DFT results

Na2CaGe in Fm-3m / PBEsol / volume 23.7 Å³/atom
Cd5SSe3Te in I4mm / PBEsol / volume 23.0 Å³/atom
calcium cadmium zinc oxide (CaCdZn2O4) in P3m1 / r2SCAN / volume 14.4 Å³/atom
carbon diselenide in P42/mnm, at a pressure of 1 GPa / r²SCAN+D4 / volume 27.3 Å³/atom
h-ditungsten trinitride, +2.4% uniaxial deformation along [0001] / HSE06+D3(BJ) / volume 10.9 Å³/atom
Ag9Cu in C2/m, +1% uniaxial strain along [001] / PBEsol / volume 16.2 Å³/atom
cobalt aluminide in P213 / PET-OMat-S (machine-learned potential) / volume 12.1 Å³/atom
LaYbH2O4 in Pm / r2SCAN / volume 11.7 Å³/atom
carbon ditelluride in Pbcn, at a pressure of 1 GPa / HSE06+D3(BJ) / volume 28.1 Å³/atom
gamma′-trinickel aluminide / MACE-MPA-0 (machine-learned potential) / volume 11.3 Å³/atom
intermetallic Sc3Ni2Ag in P4/mmm, -1.2% biaxial strain parallel to (100) / PBEsol / volume 16.4 Å³/atom
intermetallic VCu8 in I4/mmm, +3% uniaxial deformation along [001] / r2SCAN (remark: not the ground state) / volume 12.0 Å³/atom
Sn6Si3C in I-4m2, at a pressure of 2 GPa / PBEsol / volume 25.0 Å³/atom
C6H6BrN in P21/m / PET-OMAD-S+D3(BJ) (machine-learned potential) / volume 10.5 Å³/atom [experiment: volume = 11.43 Å³/atom (120 K, diffraction)]
TiAlO3 in Pnma / r2SCAN / volume 9.0 Å³/atom
ordered In0.8Ga0.2Sb in R-3m, at a pressure of 3 GPa / PET-OMat-S (machine-learned potential) (remark: doubtful: it relaxed to a cell whose proportions differ from the given one's by over 8%) / volume 26.4 Å³/atom